First-principles data

We ran PET-OMat-S (machine-learned potential) on Cu2ZnSiSe2Te2 (space group C2) and found that its cell volume per atom is 24.4 Å^3/atom.

We ran PET-OMAD-S (machine-learned potential) on Ni₂Ga₂Al (space group P-3m1) ((0001)-plane biaxial strain: -1%) and found that its cell volume per atom is 13.2 Å^3/atom.

We ran r²SCAN-L on ScZrN (space group P-6m2) and found that its cell volume per atom is 15.9 Å^3/atom.

We ran HSE06 hybrid DFT on HfCu₄Au (space group F-43m) and found that its cell volume per atom is 13.9 Å^3/atom.

When t-elemental selenium is calculated with rVV10, the cell volume per atom is 26.8 Å^3/atom. In experiments on it, the volume is 27.26 Å³/atom (diffraction).

We ran DFT (PBEsol) on Nb₂CrFe (space group Fm-3m) and found that its cell volume per atom is 14.0 Å^3/atom.

We ran r²SCAN+SOC on Fr₂LuAgI₆ (space group Fm-3m) and found that its cell volume per atom is 43.6 Å^3/atom.

When MoGeO2 (space group R-3m) (-3% uniaxial strain along [11-20]) is calculated with DFT (PBEsol), the cell volume per atom is 11.5 Å^3/atom.

We ran PET-OMat-S (machine-learned potential) on dicalcium stannate (space group Pbam) and found that its cell volume per atom is 13.5 Å^3/atom. Measurements on Ca2SnO4 (Pbam) find a volume of 13.02 Å³/atom (diffraction).

We ran r²SCAN+SOC on V₂Mo₃ (space group R-3m) and found that its cell volume per atom is 14.6 Å^3/atom.

When CaTl₂SnSe₄ (space group I-42m) is calculated with r²SCAN+rVV10, the cell volume per atom is 28.6 Å^3/atom.

We ran PET-OMAD-S (machine-learned potential) on CaBe₃ (space group P6₃/mmc) and found that its cell volume per atom is 15.6 Å^3/atom.

We ran HSE06 hybrid DFT on In₃BNSb₃ (space group R3m) and found that its cell volume per atom is 24.9 Å^3/atom.

When B20 iron monosilicide is calculated with r2SCAN meta-GGA, the cell volume per atom is 10.7 Å^3/atom.

When NaF₂ (space group C2/m) is calculated with DFT (PBEsol), the cell volume per atom is 12.8 Å^3/atom.

When Cd₃Mg₂SeTe₄ (space group I-4m2) is calculated with r²SCAN+D3(BJ)-ATM+SOC, the cell volume per atom is 32.5 Å^3/atom.

We ran r2SCAN meta-GGA on In₆NP₄As (space group R3) and found that its cell volume per atom is 24.1 Å^3/atom.

When K2BiRuO6 (space group Fm-3m) is calculated with SevenNet-0 (machine-learned potential), the cell volume per atom is 14.8 Å^3/atom.

When HfFeNiSi₂ (space group I-4m2) (-2.4% [001] uniaxial strain) is calculated with r2SCAN meta-GGA, the cell volume per atom is 13.1 Å^3/atom.

We ran r²SCAN+SOC on Sn₂Bi₂Te₅ (space group Cm) and found that its cell volume per atom is 35.4 Å^3/atom.

We ran MACE-MPA-0+D3(BJ) (machine-learned potential) on gallium orthoniobate (space group I-4m2) and found that its cell volume per atom is 12.5 Å^3/atom. In the lab, GaNbO4 (C2) shows a volume of 12.59 Å³/atom (diffraction).

We ran r2SCAN meta-GGA on Cd₄Zn₄S₇Se (space group P3m1) and found that its cell volume per atom is 22.7 Å^3/atom.

We ran rMS-RPBEl on K2PBr5 (space group C2) and found that its cell volume per atom is 47.2 Å^3/atom.

We ran r²SCAN+D3(BJ) on TiW3S6Te2 (space group P3m1) and found that its cell volume per atom is 20.0 Å^3/atom.